Hf2ZrTiO8 (space group I-42m), uniaxial strain ε = +2% along [110] / DFT-PBEsol / atomic volume 11 Å³ per atom
Ti2N2O (space group Cmcm), at 4 GPa / DFT-PBEsol / atomic volume 13 Å³ per atom
Cs2HfF6 (space group P-3m1) / PET-MAD-S 1.6 (machine-learned potential) / atomic volume 19 Å³ per atom; vs lab value: volume 19.65 Å³/atom (diffraction)
GeSc2Se2Te2 (space group R3m), (0001) plane strained biaxially by +2% / rVV10 / atomic volume 28 Å³ per atom
Fe2Co3Pt3 (space group P4mm), uniaxial strain ε = +0.5% along [100] / PET-OMat-S (machine-learned potential) / atomic volume 13 Å³ per atom
InAl2PAs2 (space group I-4m2), at 2 GPa / TPSS / atomic volume 23 Å³ per atom
In3Ga3As5Sb (space group Cm) / PET-MAD-S 1.6 (machine-learned potential) / atomic volume 26 Å³ per atom
SnSbF (space group P-6m2), at 4 GPa / DFT (LDA) / atomic volume 19 Å³ per atom
Ge2TeS (space group P4/mmm) / DFT (LDA) / atomic volume 22 Å³ per atom
Ga3AsSb2 (space group Imm2), (001) plane strained biaxially by +2.4% / DFT-PBEsol / atomic volume 27 Å³ per atom
Zr4Nb2CN5 (space group Pm), (100) plane strained biaxially by +2% / SevenNet-l3i5 (machine-learned potential) / atomic volume 12 Å³ per atom
gamma-WO3, uniaxial strain ε = -0.8% along [001] / SevenNet-0 (machine-learned potential) / atomic volume 14 Å³ per atom; vs lab value: unstrained WO3 (P21/c): volume 13.22 Å³/atom (diffraction)
Cd2TiSnO6 (space group R3), (0001) plane strained biaxially by +2% / DFT-PBEsol / atomic volume 13 Å³ per atom
Hf3S4Se2 (space group P-3m1), P-3m1-ordered, unlike-pair fraction 17% / PBE+D3(BJ) / atomic volume 22 Å³ per atom
Hf3NbN4 (space group C2/m) / DFT-PBEsol / atomic volume 11 Å³ per atom
In6GaSbAs6 (space group R3m), at 0.5 GPa / WC / atomic volume 29 Å³ per atom
CrVO4-type PVO4 (space group Cmcm), spin-unpolarized / DFT-PBE / atomic volume 10 Å³ per atom; vs lab value: PVO4 (Cmcm): volume 10.65 Å³/atom (diffraction)
Ba4EuGa5Pb (space group Amm2) / PBE+U / atomic volume 31 Å³ per atom
WVSe4 (space group P-6m2) / PBE+D3(BJ) / atomic volume 20 Å³ per atom
BaAl2TiO6 (space group P4/mmm) / SevenNet-l3i5 (machine-learned potential) / atomic volume 10 Å³ per atom
Ta2MoCo9 (space group R3m), +1.6% biaxial strain in the (0001) plane / DFT (LDA) / atomic volume 11 Å³ per atom
W6Mo (space group Fmmm) / r²SCAN+rVV10 / atomic volume 16 Å³ per atom
3R-WS2 (space group R3m) / SevenNet-l3i5+D3(BJ) (machine-learned potential) / atomic volume 17 Å³ per atom; vs lab value: volume 17.74 Å³/atom (diffraction)
Li8GeO6 (space group P63cm), uniaxial strain ε = +3% along [1-100] / rigid-ion Morse (force field) / atomic volume 10 Å³ per atom; vs lab value: unstrained Li8GeO6 (P63cm): volume 9.37 Å³/atom (diffraction)
MnFe3 (space group Pmm2), (010) plane strained biaxially by -1.6% / PET-OMat-S (machine-learned potential) / atomic volume 10 Å³ per atom
AlCu (space group Pmmn), (010) plane strained biaxially by +1.2% / DFT (r2SCAN) / atomic volume 13 Å³ per atom; vs lab value: unstrained AlCu (C2/m): volume 14.03 Å³/atom (diffraction)
Na4MnN2S (space group P4/mmm) / MACE-MPA-0 (machine-learned potential) / atomic volume 17 Å³ per atom
Nb3Mo3PtAl (space group R3), uniaxial strain ε = +2% along [0001] / DFT-PBE / atomic volume 17 Å³ per atom
Li2H2OS (space group Pm) / PBE+D3(BJ) / atomic volume 10 Å³ per atom
YScAl2O6 (space group P21/c) / DFT-PBEsol / atomic volume 11 Å³ per atom
cubic ZrO2 (space group Fm-3m) / DFT (LDA) / atomic volume 11 Å³ per atom; vs lab value: volume 11.34 Å³/atom (diffraction)
Cd8S7Se (space group P2/m) / DFT (r2SCAN) / atomic volume 21 Å³ per atom